Calculated properties

## tetragonal TlInTe2 [I4/mcm]
GGA-PBEsol results
calculated smallest direct gap: 0.391 eV

## Al₂PAs [No. 160]
PBE+D3(BJ) results
calculated smallest direct gap: 2.230 eV

## rock-salt CdS [Fm-3m]
GGA-PBE results
calculated smallest direct gap: 1.513 eV
measured: CdS (P63mc): band gap = 2.5 eV (298 K)

## SrZn2PAs [P3m1]
r²SCAN results
calculated smallest direct gap: 0.980 eV

## GeC₃O₈ [No. 5]
optB88-vdW results
calculated smallest direct gap: 3.573 eV

## alpha-molybdenum(IV) telluride
HSE06@PBE results
calculated smallest direct gap: 1.460 eV
measured: smallest direct gap = 1.06 eV (spectroscopic ellipsometry)

## beta-carborundum
GW (G0W0 from PBE) results
calculated smallest direct gap: 5.619 eV
measured: smallest direct gap = 6.0 eV (3C, 298 K)

## titanium(IV) oxide [No. 227]
HSE results
calculated smallest direct gap: 5.068 eV
measured: TiO2 (anatase, I41/amd): smallest direct gap = 3.5 eV

## rutile-type iron difluoride, biaxially strained by +2% in the (001) plane
HSE results
calculated smallest direct gap: 3.927 eV
max. atomic spin moment m_s: 3.726 μ_B
measured: unstrained FeF2 (rutile, P42/mnm): ordered moment = 4.05 μB (powder, for Fe, neutron diffraction)

## KC [No. 142]
PBE+D4 results
calculated smallest direct gap: 3.326 eV

## MgCdTe₂ [No. 160], biaxially strained by -2% in the (0001) plane
HSE06@PBE results
calculated smallest direct gap: 2.127 eV

## CdZn5O6 [P3m1], at 8 GPa
GGA-PBE results
calculated smallest direct gap: 0.206 eV

## HfSn₃O₈ [No. 47]
vdW-DF-C09 results
calculated smallest direct gap: 1.413 eV

## SnCS₄ [No. 12]
HSE06@PBE results
calculated smallest direct gap: 1.706 eV

## Sb₂SeTe₂, 2D slab, under an in-plane biaxial strain of +1.6%
r²SCAN results
calculated smallest direct gap: 0.948 eV

## Ag₂ClF [No. 123]
GGA-PBE results
calculated smallest direct gap: 2.177 eV

## zinc monoselenide
GW (G0W0 from PBE) results
calculated smallest direct gap: 2.384 eV
measured: band gap = 2.58 eV (sphalerite, at Γ)

## wurtzite copper monochloride, +1.6% uniaxial deformation along [11̄00], cell otherwise fixed
LDA results
calculated smallest direct gap: 0.377 eV
measured: unstrained CuCl (F-43m): band gap = 3.4 eV

## vacancy-ordered double perovskite potassium hexabromostannate(IV) [No. 225]
HSE06@PBE results
calculated smallest direct gap: 2.225 eV

## HfSnTe₄ [No. 82], biaxially strained by +2.4% in the (001) plane, cell otherwise fixed
GGA-PBE results
calculated smallest direct gap: 0.580 eV

## hexagonal yttrium sesquioxide [No. 164]
HSE06@PBE results
calculated smallest direct gap: 6.078 eV
measured: Y2O3 (cubic, Ia-3): band gap = 5.6 eV

## Pb₂SSe [No. 123]
revTPSS results
calculated smallest direct gap: 0.273 eV
measured: PbS0.5Se0.5 (alloy, Fm-3m): band gap = 0.33 eV (300 K)

## lutetium orthoniobate [No. 4]
HSE results
calculated smallest direct gap: 4.277 eV

## Si3Ge5 [Cm]
BLYP results
calculated smallest direct gap: 0.217 eV

## K3Li3PAs [R3m]
HSE06@PBE results
calculated smallest direct gap: 1.928 eV

## tetragonal zirconium oxide sulfide [No. 129], biaxially strained by -1.5% in the (001) plane
GGA-PBE results
calculated smallest direct gap: 0.677 eV

## tetragonal barium metatitanate [No. 99], biaxially strained by -0.5% in the (001) plane
r²SCAN results
calculated smallest direct gap: 2.826 eV
measured: unstrained BaTiO3 (tetragonal, P4mm): smallest direct gap = 3.05 eV (single crystal, 298 K, from k^2 extrapolation, optical absorption edge)

## CuPt-ordered GaAlAs₂, +3.6% uniaxial strain parallel to [0001]
GW (G0W0 from PBE) results
calculated smallest direct gap: 1.481 eV

## MgSnS₂ [No. 99]
HSE06@PBE results
calculated smallest direct gap: 2.127 eV

## AlB₇N₈ [No. 25]
rev-vdW-DF2 results
calculated smallest direct gap: 2.651 eV

## NaCdP [P63mc]
GGA-PBEsol results
remark: doubtful: the gap is so narrow that the bands may be crossed or inverted
calculated smallest direct gap: 0.130 eV

## InGaO₃ [No. 148], -3% uniaxial strain parallel to [112̄0]
GGA-PBE results
calculated smallest direct gap: 1.593 eV
measured: unstrained InGaO3 (β-Ga2O3 type, C2/m): band gap = 3.3 eV (approximate)